With r2SCAN+rVV10, we obtain for the (0001) surface of HoFeI in R-3m a work function of 4.68 eV.
Calculations on tetragonal calcium cobalt silicide CaCo₂Si₃ in I4/mmm with r2SCAN yield a density of 4.47 g/cm³, an energy above competing phases of 151 meV/atom, a cohesive energy of 4.62 eV/atom and a states at Fermi level of 0.51 per eV per atom.
With r2SCAN+rVV10, we obtain for monoclinic niobium nickel selenide NbNi₂Se₃ in P2₁/m a density of 6.45 g/cm³, an energy above competing phases of 19 meV/atom, a cohesive energy of 4.74 eV/atom and a states at Fermi level of 0.59 per eV per atom.
With r2SCAN+rVV10, we obtain for rhombohedral ThNF in R3̄m (remark: no self-trapped carrier was found) a hole self-trapping energy of 0.00 eV.
With r2SCAN+rVV10, we obtain for Heusler Co₂FeGe in Fm3̄m a magnetic moment of 1.50 μB per atom. Experiment gives it a saturation moment per atom of 1.42 μB (polycrystal, saturation magnetisation at 5 K).
Calculations on PbTi2O6 in C2/m with HSE06 with spin-orbit coupling yield an excess of the least direct gap over the band gap by HSE06 with spin-orbit coupling of 0.30 eV and a narrowing of HSE06's band gap by spin-orbit coupling of -0.02 eV.
With r2SCAN+rVV10, we obtain for Cu2ZnSiSeS3 in Pc a volume of 18.4 Å³ per atom.
Calculations on the tetragonal Dy₄As₃S(100) surface in I4/mmm with r2SCAN yield a surface energy of 0.73 J/m².